DFT results

Experimentally, Cu2S (P21/c) has a formation enthalpy of -81 kJ/mol (298 K, thermochemical tables). WC gives Cu2S in Pn-3m a formation energy of 0.10 eV per atom. PBEsol gives AgHV2O6 in R3 a formation energy of -1.67 eV per atom. SevenNet-0 (machine-learned potential) gives BaCdFeH6 in F-43m a formation energy of -0.20 eV per atom. SevenNet-l3i5 (machine-learned potential) gives AlGe2TaO6 in Fm-3m a formation energy of -1.89 eV per atom. PBEsol predicts that Zr2CoCu in Pm has a formation energy of -0.25 eV per atom. LDA gives ScBN2 in Pmm2 (remark: doubtful: it includes the strain energy of another functional's geometry) a formation energy of -1.07 eV per atom. SCAN gives TaTe4 (tantalum tetratelluride) in P4/mcc a formation energy of -0.25 eV per atom. PBE predicts that Sc2ZnSi in P4/mmm has a formation energy of -0.47 eV per atom. PBEsol gives ordered W0.5Mo0.5O3 in P21 a formation energy of -2.12 eV per atom. SevenNet-0 (machine-learned potential) predicts that CsCl-type SnSb in Pm-3m has a formation energy of 0.13 eV per atom. PBE+U predicts that TlNiAsO4 in C2/c has a formation energy of -1.47 eV per atom. PBEsol gives Pt3CdO6 in Cmmm a formation energy of -0.77 eV per atom. TPSS predicts that Sn3SSe2 in Immm (remark: doubtful: it includes the strain energy of another functional's geometry) has a formation energy of -0.48 eV per atom. PBE gives Ba2SrTi3O9 in Amm2 (remark: doubtful: it includes the strain energy of another functional's geometry) a formation energy of -3.07 eV per atom. PBE gives Ru2CB in R-3m (remark: doubtful: it includes the strain energy of another functional's geometry) a formation energy of 0.43 eV per atom. LDA predicts that ordered SrHf0.5Zr0.5O3 in P4/mmm (remark: doubtful: it includes the strain energy of another functional's geometry) has a formation energy of -3.65 eV per atom. PBEsol gives W7Co in Im-3m a formation energy of 0.12 eV per atom. SCAN predicts that K4PbP2 in R-3m (remark: doubtful: it includes the strain energy of another functional's geometry) has a formation energy of -0.21 eV per atom. MACE-MPA-0 (machine-learned potential) gives Pd3In2AlI2 in I-4m2 (remark: doubtful: it includes the strain energy of another functional's geometry) a formation energy of -0.42 eV per atom. PBE gives Nd2Fe12P7 in P-6 a formation energy of -0.67 eV per atom. PW91 gives Zr3VC4 in Pm-3m a formation energy of -0.71 eV per atom. BLYP gives ordered WVSe1.5Te2.5 in P3m1 (remark: doubtful: it includes the strain energy of another functional's geometry) a formation energy of -0.24 eV per atom. PBE+U predicts that Li5Co2Fe5O12 in C2 has a formation energy of -1.81 eV per atom. When PtGe (Pnma) is measured, the formation enthalpy is -90.79 kJ/mol (direct synthesis calorimetry). PBEsol predicts that MnP-type platinum monogermanide has a formation energy of -0.51 eV per atom. PBEsol predicts that ordered Cd0.4Zn0.6O in R3m has a formation energy of -1.25 eV per atom. r2SCAN predicts that TaHf5 in P-62m has a formation energy of 0.09 eV per atom. SCAN gives ordered Sn0.5Si0.5O2 in I-4 (remark: doubtful: it includes the strain energy of another functional's geometry) a formation energy of -2.22 eV per atom. LDA predicts that TaW3Se8 in Imm2 has a formation energy of -0.59 eV per atom. TPSS gives ordered Ga0.5Al0.5As0.5Sb0.5 in Pmm2 (remark: doubtful: it includes the strain energy of another functional's geometry) a formation energy of -0.23 eV per atom. PET-OMat-S (machine-learned potential) gives AuAg2In3 in Amm2 a formation energy of -0.04 eV per atom. SCAN gives W2V2Ge3Si5 in Pm a formation energy of -0.22 eV per atom. PBE predicts that Pr2Cr3Mn9P7 in P-6 has a formation energy of -0.59 eV per atom.